Simulation summary

| formula | symmetry | system | expt. | method | remark | ω_max(Γ) [1/cm] |
|---|---|---|---|---|---|---|
| ordered Hf0.4Zr0.6S2 | - | freestanding sheet | - | PET-MAD-S 1.6 (machine-learned potential) | without LO-TO splitting | 343 |
| Ba2OTe | P3m1 | - | - | PBE | without LO-TO splitting | 313 |
| rhombohedral ordered Ge0.9Si0.1 | R3m | - | - | SevenNet-0 (machine-learned potential) | without LO-TO splitting | 315 |
| WC-type NbN | P-6m2 | lattice fixed to that of WN | - | PBE | without LO-TO splitting | 561 |
| tetragonal SrPbSn2O6 | P4/mmm | - | - | SevenNet-0 (machine-learned potential) | without LO-TO splitting | 696 |
| tetragonal TaAs | I41md | (110) biaxial strain, ε = +3% | unstrained TaAs (non-centrosymmetric body-centred tetragonal, I41md): highest zone-centre phonon 260.9 cm⁻¹ (single crystal, 300 K, polarized Raman scattering) | PBEsol | without LO-TO splitting | 251 |
| BaAl2ZrO6 | R32 | at 2 GPa | - | rigid-ion Morse (force field) | without LO-TO splitting | 879 |
| rhombohedral Mg2AsI | R3m | +3% biaxial strain in (0001), no Poisson relaxation | - | LDA | without LO-TO splitting | 339 |
| vacancy-ordered double perovskite Rb2TeCl6 | - | (001) biaxial strain, ε = -1.2% | unstrained Rb2TeCl6 (Fm-3m): highest zone-centre phonon 300 cm⁻¹ (powder, Raman) | PBE | without LO-TO splitting | 277 |
| NaCuRe2O8 | I-4 | - | - | SevenNet-l3i5 (machine-learned potential) | without LO-TO splitting | 1027 |
| trigonal Si3Ge2Sn | P3m1 | (0001) biaxial strain, ε = +1.2% | - | GFN1-xTB (tight binding) | without LO-TO splitting | 397 |
| monoclinic NaLaZr2O6 | Cm | - | - | MACE-MPA-0 (machine-learned potential) | without LO-TO splitting | 775 |
| hcp Y | P63/mmc | +1.2% biaxial strain in the (0001) plane | - | r²SCAN | without LO-TO splitting | 161 |
| trigonal MgAl2 | P-3m1 | lattice fixed to that of CdAl2 | - | PBEsol | without LO-TO splitting | 255 |
| orthorhombic PbSnO3 | Amm2 | (010) biaxial strain, ε = +0.75% | - | PBE | without LO-TO splitting | 595 |
| cubic SiTi | Fm-3m | - | - | PBE | without LO-TO splitting | 395 |